Computed values

According to PBEsol, Hg3Se2Te in P3m1 has a VRH shear modulus G of 13.78 GPa, an isotropic Young's modulus in the Voigt–Reuss–Hill (VRH) scheme of 37.71 GPa, a C11 of 70.66 GPa, a C12 of 38.01 GPa, a C13 of 33.53 GPa and a C33 of 76.48 GPa.
When Ti2SnC (211 MAX phase, P63/mmc) is measured, the density is 6.36 g/cm³ (theoretical density from lattice parameters). According to r²SCAN, rhombohedral Ti₂SnC (titanium tin carbide) in R3m has a crystallographic density Dx of 6.304 g/cm³, a nearest-neighbor distance averaged over all atoms of 2.339 angstrom, a unit-cell edge length a of 3.150 angstrom, a length of lattice vector c of 20.83 angstrom and a Sn-site bond length averaged over the 13 nearest neighbours of 3.096 angstrom.
At the MACE-MPA-0 (machine-learned potential) level, tetragonal intermetallic Sc₃Cu₂Zn in P4/mmm shows a ΔEf of -0.31 eV/atom.
According to SCAN+rVV10, tetragonal TiSiC₂ in P4̄m2 (uniaxial strain ∥ [100]: +2.4%) has a strain energy of 6.019 meV per atom and a uniaxial tensile stress (negative in compression) of 6.978 GPa.
According to RPA@PBEsol, tetragonal intermetallic HfTiMoCo in P4mm (remark: doubtful: it includes the strain energy of another functional's geometry) has a ΔEf of -0.17 eV/atom.
Measurements on unstrained TiO2 (P42/mnm) find a volume of 10.40 Å³/atom (diffraction). According to GFN1-xTB (tight binding), orthorhombic TiO₂ (titanium oxide) in Pna2₁ (uniaxial strain ∥ [010]: -1%) has an atomic volume of 21.2 Å³/atom.
According to r²SCAN, tetragonal YSc₂InP (yttrium scandium indium phosphide) in P4/mmm has a mean density of states in a window of roughly ±0.4 eV centred on EF of 0.462 states/eV per atom and a maximum zone-centre phonon frequency ω_max of the modelled cell of 487.1 cm⁻¹.
According to MACE-MPA-0 (machine-learned potential), Mn5As in Cmmm has a VRH shear modulus G of 66.71 GPa, an isotropic Young's modulus in the Voigt–Reuss–Hill (VRH) scheme of 176.2 GPa, a Hill-averaged Poisson ratio of 0.321, a longitudinal wave speed cL in a polycrystal of 5.495 km/s, an isotropic aggregate VS of 2.821 km/s and a θD^el of 416.2 K.
According to LDA (VWN), YTiF6 in Fm-3m has a mean density of states in a window of roughly ±0.2 eV centred on EF of 0.875 states/eV per atom, a DOS spin polarization near EF of 100 % and a maximum local spin moment of 0.769 Bohr magnetons.
According to r²SCAN, tetragonal Li₂MgCdP₂ (lithium magnesium cadmium phosphide) in P4̄m2 has an atomic volume of 18.3 Å³/atom.
At the r²SCAN+D3(BJ) level, tetragonal Hf₄SiP in I422 shows an atomic volume of 17.8 Å³/atom.
Measurements on SrAl4O7 (C2/c) find an optical gap of 5.11 eV (powder, doped with 15% Dy3+, combustion synthesis, UV absorption). According to HSE06, monoclinic SrAl₄O₇ (strontium aluminum oxide) in C2/c (uniaxial strain ∥ [010]: -2%) has a calculated VBM–CBM gap of 5.66 eV.
At the SevenNet-l3i5 (machine-learned potential) level, orthorhombic intermetallic V₃Li in Cmmm shows an atomic volume of 13.8 Å³/atom.
At the PET-OMAD-S (machine-learned potential) level, tetragonal ScZr₂Si (scandium zirconium silicide) in I4̄m2 (lattice parameters set to ScZr₂Al values) (remark: without LO-TO splitting) shows a highest optical phonon frequency at Γ of 240 cm⁻¹.
According to optB88-vdW, orthorhombic SrMn₂NAs in Cmcm has a maximum local spin moment of 2.424 Bohr magnetons.
According to PET-OMat-S (machine-learned potential), trigonal intermetallic Ca₃YAl₈ in P3m1 (remark: without LO-TO splitting) has a highest optical phonon frequency at Γ of 338 cm⁻¹.
According to rev-vdW-DF2, orthorhombic intermetallic HfWAu₈ in Cmmm has a calculated VBM–CBM gap of 0.00 eV.
At the HSE06 level, CsK2F3 in P-3m1 shows a calculated Eg^dir of 7.787 eV.
At the LDA level, tetragonal CsRbS (cesium rubidium sulfide) in P4₂/mmc shows a calculated VBM–CBM gap of 1.50 eV.
According to MS2, MgSnS2 in P63mc has a hole eff. mass (directional harmonic avg.) of 0.788 m_e.
At the rVV10 level, Hf2ZrSnSe8 in P3m1 shows a calculated Eg^dir of 0.883 eV.
At the PBE0 level, NaInTe2 in P-3m1 shows a calculated VBM–CBM gap of 1.62 eV.
According to r²SCAN, hexagonal intermetallic LuAgSn in P6₃mc (lattice parameters set to ScAgSn values) has a bulk resistivity at room temperature of 21.3 μΩ·cm.
At the HSE06 level, tetragonal AgNaCdSiS₄ in I4̄ (remark: without LO-TO splitting) shows a highest optical phonon frequency at Γ of 525 cm⁻¹.